DFT results

Crystal; Symmetry; measured; Functional; Mean atomic volume [Å3/atom]
triclinic W2S5; P1; -; r2SCAN+rVV10; 20
cubic rubidium hexachloroplumbate (Rb2PbCl6); Fm-3m; volume 29.46 Å³/atom (diffraction); HSEsol; 30
hexagonal niobium nitride (NbN); P-62m; NbN (Fm-3m): volume 10.52 Å³/atom (diffraction); PBEsol; 11
NaNbO3; Pna21; NaNbO3 (Pbcm): volume 11.88 Å³/atom (diffraction); r²SCAN; 12
rhombohedral CuIn2Si2N5; R-3m; -; r²SCAN; 12
monoclinic CaAl5P3; Pm; -; r²SCAN; 20
orthorhombic Ti2RuO6; Pmn21; -; r²SCAN; 10
NbBO4; I41/a; NbBO4 (I41/amd): volume 8.81 Å³/atom (diffraction); r²SCAN; 8
D022 VPd3; -; volume 14.34 Å³/atom (diffraction); r²SCAN; 14
trigonal Al2CS; P-3m1; -; r2SCAN+rVV10; 15
orthorhombic MgCrC; Pbcm; -; r²SCAN; 12
triclinic GaCrGeS5; P-1; -; r2SCAN+rVV10; 21
tetragonal SrAu5Al2As; P4/mmm; -; r²SCAN; 23
orthorhombic YBi2OsO7; Amm2; -; r²SCAN; 14
tetragonal SnTcO4; I41md; -; HSE06; 12
monoclinic Bi2MnSnS6; P21/c; -; r2SCAN+rVV10; 23
indium vanadate-I; -; InVO4 (Cmcm): volume 13.53 Å³/atom (diffraction); r²SCAN; 14
hexagonal W3OsC4; P-6m2; -; r²SCAN; 10
monoclinic NiScRhO5; P21/c; -; r2SCAN+U; 10
triclinic SrMnN2; P-1; -; r²SCAN; 16
Pt5Cd4In8; Amm2; -; r²SCAN; 23
monoclinic Ga2TaO3; Pm; -; r²SCAN; 15
CuAsO3; Pnna; -; r²SCAN; 18
monoclinic ScSb3S6; P21/m; -; r2SCAN+rVV10; 24
orthorhombic FeCoB; Fmmm; -; PBEsol; 9
orthorhombic CuMgO2; Cmmm; -; r2SCAN+U; 9
triclinic Ag2NbO3; P-1; -; r²SCAN; 15
orthorhombic Au3SeF; Pmma; -; r2SCAN+rVV10; 25
Mn2CoPt; P4/mmm; -; r²SCAN; 13
MgCu2Ag; P4mm; -; r²SCAN; 15
orthorhombic YCo10Al2; Immm; -; r²SCAN; 13
triclinic Y2RuO6; P-1; -; r²SCAN; 12